crystal  symmetry  case  method  volume [Å3/atom]  experiment
LaPtP  P63/mmc, No. 194  -  HSE06  21  -
Ca2MoCl6  Pmm2  -  r²SCAN+rVV10  25  -
HfWOs  Cmcm, No. 63  -  r2SCAN  17  -
ordered CuSe0.5S1.5  R-3, No. 148  -  PBE  17  -
Ca5Cu2S4  R-3m, No. 166  -  r2SCAN  22  -
Nb4Co17Be8Si11  R3m, No. 160  -  r2SCAN  11  -
MnNi3  P63/mmc, No. 194  -  r2SCAN  11  MnNi3 (Pm-3m): volume 11.60 Å³/atom (diffraction)
Rb2UBr6  C2/m  -  r²SCAN+rVV10  36  -
Rb2CuFeCl6  I4/mmm, No. 139  -  HSE06  25  -
Cu2IO6  C2/m, No. 12  -  r2SCAN  12  -
Tl2CaO4  Fd-3m, No. 227  -  r²SCAN+rVV10  16  Tl2CaO4 (Cmcm): volume 13.72 Å³/atom (diffraction)
LiBeBN2  I-4m2, No. 119  -  r²SCAN+rVV10  9  -
Sc2MgAlC4  Immm  -  r2SCAN  11  -
ThNI  P4/nmm  -  optB88-vdW  26  -
RbCuThSe3  Cmcm, No. 63  -  r2SCAN  29  -
TbPtZn  Pnma, No. 62  -  PBE  20  -
CsCoBr3  P63/mmc, No. 194  -  r²SCAN+rVV10  30  -
La2IrSi2  P4/mbm  -  PBE  21  -
TlCo2ScSe4  P-3m1  -  r2SCAN  24  -
VBrCl  P63mc, No. 186  -  r²SCAN+rVV10  23  -
CsFeO2  Ima2  -  r²SCAN+rVV10  18  -
MgMnO(BO3)  P21/c, No. 14  -  r²SCAN+U+rVV10  10  -
Na2HfF6  P-62m, No. 189  -  r2SCAN  11  -
CsLi3ICl3  P-62c, No. 190  -  PBE  35  -
Pb3HS3Br  Cm  -  r²SCAN+rVV10  26  -
Ti2O3  C2/c, No. 15  -  r²SCAN+U  11  Ti2O3 (R-3c): volume 10.53 Å³/atom (diffraction)
Li2CaMgC4N2  Cm, No. 8  treated as non-magnetic  r2SCAN  12  -
BiSc2Se3I3  Pmmn, No. 59  -  r²SCAN+D4  34  -
YTiGe  P4/nmm, No. 129  treated as non-magnetic  r2SCAN  21  YTiGe (P4/nmm): volume 20.85 Å³/atom (diffraction)
LaAc3Fe4O12  Pm, No. 6  -  r²SCAN+U  13  -
Li2MgNi2O5  Cm, No. 8  -  r²SCAN+U  9  -
NaPbF3  R3c, No. 161  -  r2SCAN  16  -